Calculated properties

compound	space group	system	method	result	measured
Ti3AuN	Pm-3m	under biaxial strain of +3% in the (001) plane	DFT-PBEsol	near-Fermi-level density of states (DOS, window half-width ≈ 0.2 eV) 0.881 states/eV per atom; spin polarization near E$_F$ 18.74 %; maximum local spin moment 0.201 μB; ΔE vs. the undeformed cell 24.58 meV per atom; mean in-plane stress σ$_∥$ (positive = tensile) 9.771 GPa	-
Y$_2$RuNiZn	Imm2, #44	(001) in-plane biaxial strain of -2%	r2SCAN+rVV10	near-Fermi-level density of states (DOS, window half-width ≈ 0.2 eV) 0.570 states/eV per atom; ΔE vs. the undeformed cell 7.404 meV per atom; mean in-plane stress σ$_∥$ (positive = tensile) -3.353 GPa	-
L21 Co$_2$FeAl	-	-3.6% axial strain in the [001] direction	PBEsol+SOC	near-Fermi-level density of states (DOS, window half-width ≈ 0.2 eV) 0.333 states/eV per atom; maximum local spin moment 2.688 μB; magnitude of the largest atomic orbital magnetic moment 0.051 μB	CoFe0.5Al0.5 (Pm-3m): ordered moment 2.68 μB (film, 10 nm, for Fe, 300 K, XMCD sum rules)
PdGa	Pm$\bar{3}$m, #221	-	HISS	near-Fermi-level density of states (DOS, window half-width ≈ 0.2 eV) 0.300 states/eV per atom; Fermi velocity averaged over the Fermi surface 10.65 10⁵ m/s	-